Computed values

## BGaGe3O12SiTl2 (I-4, tetragonal)
DFT-r2SCAN results
volume per atom: 14.8 Å3/atom

## CoNiSi2Y (I-4m2, tetragonal)
DFT-PBEsol results
volume per atom: 14.4 Å3/atom

## Li6MoO6 (R-3, rhombohedral)
DFT-r2SCAN results
volume per atom: 9.3 Å3/atom

## Fe2Co (P-3m1)
DFT-r2SCAN results
volume per atom: 11.4 Å3/atom

## Hf5S8 (R-3m, rhombohedral)
DFT-r2SCAN results
volume per atom: 20.4 Å3/atom

## N2Ti5 (C2/c, monoclinic)
DFT-r2SCAN results
volume per atom: 13.1 Å3/atom

## fct CoPt
DFT-r2SCAN results
volume per atom: 13.3 Å3/atom
measured: volume 13.34 Å³/atom (diffraction)

## Ba2Cu2O5 (Pna21, orthorhombic)
r2SCAN+U results
volume per atom: 16.9 Å3/atom